TiN (P6₃/mmc) was studied in PBE, where its volume equals 9.9 A^3/atom. As measured, TiN (Fm-3m) has a volume of 9.49 Å³/atom (diffraction).
Se (P3₁21) was studied in r²SCAN+rVV10 (remark: doubtful: it relaxed to a cell whose proportions differ from the given one's by over 8%), where its volume equals 26.8 A^3/atom. When it is measured, the volume is 26.10 Å³/atom (diffraction).
TaP (I4₁md) was studied in PBEsol, where its volume equals 15.5 A^3/atom.
CoAuCu₂Sn₄ (P3m1) was studied in LDA, where its volume equals 18.1 A^3/atom.
Mo3Nb2Cr3N8 (Pm) was studied in MACE-MPA-0 (machine-learned potential) (remark: not the ground state; doubtful: it relaxed to a cell whose proportions differ from the given one's by over 8%), where its volume equals 9.9 A^3/atom.
Within MACE-MPA-0 (machine-learned potential), InGaAlSb3 (P3m1) is found to have a volume of 31.9 A^3/atom.
Na₂RbBiI₆ (Fm3̄m) was studied in SevenNet-0 (machine-learned potential), where its volume equals 53.0 A^3/atom.
Sb4Al2P3As3 (P3m1) (at 4 GPa) was studied in PBE+D3(BJ), where its volume equals 24.7 A^3/atom.
Within PBE, Fe₂Al₅Ge₅ (Cmcm) is found to have a volume of 16.1 A^3/atom.
Within PBEsol, Pd₂Si (Pnnm) (15 GPa) is found to have a volume of 12.9 A^3/atom. As measured, Pd2Si (P-62m) at ambient pressure has a volume of 13.94 Å³/atom (diffraction).
SiO₂ (I4̄m2) was studied in non-SCC DFTB (tight binding), where its volume equals 19.9 A^3/atom. Measurements on SiO2 (P3221) find a volume of 12.56 Å³/atom (298 K, diffraction).
TiTaWSi₆ (P2) (-1.5% [001] uniaxial strain) was studied in PET-OMat-S (machine-learned potential), where its volume equals 14.0 A^3/atom.
Sr₄Ga₂PN (Amm2) was studied in r²SCAN, where its volume equals 28.6 A^3/atom.
Zn2HfSnO6 (R3) was studied in PBE, where its volume equals 11.8 A^3/atom.
Within PBEsol, ordered Ge₀.₅Si₀.₅O₂ (Imm2) is found to have a volume of 19.0 A^3/atom.
Pb₂AsPS₆ (C2/m) was studied in PBE, where its volume equals 21.7 A^3/atom.
Within PBE, TiYO₃ (P3m1) (20 GPa) is found to have a volume of 10.8 A^3/atom. Measurements on TiYO3 (Pnma) at ambient pressure find a volume of 11.47 Å³/atom (127 K, diffraction).
Within PBE, MnZnSeTe (P3m1) (remark: not the ground state) is found to have a volume of 21.9 A^3/atom.
Ti₁₀Co₃Sb₃ (P6̄2m) was studied in PBE, where its volume equals 16.6 A^3/atom.
Ga₄SbN₃ (P4̄3m) was studied in PBE, where its volume equals 15.6 A^3/atom.
CuCrS₂ (R3m) (-1% (0001) biaxial strain) was studied in PBEsol, where its volume equals 15.5 A^3/atom. In the lab, unstrained CuCrS2 (R3m) shows a volume of 16.35 Å³/atom (300 K, diffraction).
Within PET-OMat-S (machine-learned potential), GaPO₄ (I4̄) is found to have a volume of 15.6 A^3/atom. In the lab, GaPO4 (P3121) shows a volume of 12.60 Å³/atom (173 K, diffraction).
TaVN₂ (P6̄) (1.5 GPa) was studied in PBE, where its volume equals 10.5 A^3/atom.
Within PET-OMat-S (machine-learned potential), AgIn (P3̄m1) (+1% (0001) biaxial strain) is found to have a volume of 22.1 A^3/atom.